First-principles data

PBE+D4 predicts that Al2B2N3As (R3m) (at 3 GPa) has a volume of 9.9 Å³ per atom. bond-order (force field) predicts that Cd2SeTe (F-43m) has a volume of 30.6 Å³ per atom. PBE gives H4NF (P6_3mc) a volume of 10.3 Å³ per atom. As measured, H4NF (P63mc) has a volume of 10.17 Å³/atom (diffraction). PBEsol predicts that SrAl2SnO6 (R32) (at 12 gigapascals) has a volume of 9.8 Å³ per atom. PET-OMat-S (machine-learned potential) gives Si5C3Ge2 (Cm) (uniaxial strain ∥ [001]: +3.6%) a volume of 14.5 Å³ per atom. PBEsol predicts that cinnabar-type HgTe (biaxially strained by +1.5% in the (0001) plane) has a volume of 30.3 Å³ per atom. In the lab, unstrained HgTe (F-43m) shows a volume of 33.70 Å³/atom (diffraction). LDA predicts that Hf2ZrNbO8 (Amm2) has a volume of 10.5 Å³ per atom. PBEsol predicts that Co2NiCu (I4/mmm) has a volume of 10.6 Å³ per atom. Stillinger-Weber (force field) gives wurtzite CdSe (P6_3mc) a volume of 27.7 Å³ per atom. Measurements on CdSe (P63mc) find a volume of 28.05 Å³/atom (diffraction). SevenNet-0+D3(BJ) (machine-learned potential) predicts that thenardite (Na2SO4) has a volume of 12.5 Å³ per atom. In the lab, it shows a volume of 12.67 Å³/atom (diffraction). GFN1-xTB (tight binding) gives W2TiMoSe8 (Pmm2) (at 1.5 gigapascals) a volume of 18.4 Å³ per atom. PBE gives NaBiTeSe (P3m1) (P3m1 atomic arrangement with 33% mixed pairs) a volume of 38.8 Å³ per atom. PBEsol gives NbNiSi (F-43m) a volume of 14.8 Å³ per atom. r²SCAN predicts that CdIn2 (Fm-3m) has a volume of 26.9 Å³ per atom. PBEsol gives ZnSnN2 (R3m) a volume of 13.5 Å³ per atom. PBE gives MoAs (I4_1md) a volume of 16.6 Å³ per atom.